GGA-PBEsol gives La2MoO6 [No. 121] a volume of 16.2 Å³/atom. When La2MoO6 (I-42m) is measured, the volume is 14.85 Å³/atom (diffraction).
PBEsol+DMFT predicts that triclinic copper tungstate [No. 2] (under 6 GPa) has a largest lasting moment of a d shell in the paramagnet of 0.891 μB and a largest instantaneous moment of a d shell of 0.967 μB.
r2SCAN meta-GGA gives K7CuO4 [No. 44] a density of states within about 0.4 eV of the Fermi level of 0.387 states/eV per atom.
DFT-LDA gives MnPd8 [No. 139] (ferromagnetic order) a density of states within about 0.4 eV of the Fermi level of 1.339 states/eV per atom, a spin polarisation near the Fermi level of 17.70 % and a largest spin moment on one atom of 3.619 μB.
DFT-LDA gives Pd2CuSn [No. 225] (remark: without LO-TO splitting) a highest zone-center phonon of 187 cm-1.
SevenNet-l3i5+D3(BJ) (machine-learned potential) gives AlSiO3 [No. 162] (remark: without LO-TO splitting) a highest zone-center phonon of 780 cm-1.
DFT-LDA gives carbon ditelluride [No. 60] (under 2 GPa) a volume of 25.4 Å³/atom.
HSEsol gives Fe2RuNi2Cu [No. 5] (FM configuration) (remark: doubtful: the run may have ended in a false, metastable or unconverged electronic or spin state) a magnetic moment of 1.19 μB/atom.
PET-OMat-S (machine-learned potential) gives Hf3Sn2O10 [R-3m] (remark: without LO-TO splitting) a highest zone-center phonon of 571 cm-1.
AM05 predicts that InGa2Sb3As6 [No. 156] has a formation energy of 0.00 eV/atom.
SevenNet-l3i5 (machine-learned potential) gives LuIrAl [No. 189] (remark: doubtful: it relaxed to a cell whose proportions differ from the given one's by over 8%) an elastic constant C44 of 26.90 GPa, a Poisson's ratio (Hill average) of 0.425, a longitudinal speed of sound in a polycrystal of 3.801 km/s, a transverse speed of sound in a polycrystal of 1.371 km/s and an elastic Debye temperature of 175.0 K.
HSE06 hybrid DFT predicts that Ag3SO4F [No. 215] (ε_biax = -2.4% in the (001) plane) has a density of 5.721 g/cm³, a mean distance to the nearest neighbour of 1.909 Å, a shortest distance from F to its first shell of neighbours of 2.462 Å, a longest distance from F to its first shell of neighbours of 2.890 Å and a strain normal to the (001) plane of 4.044 %.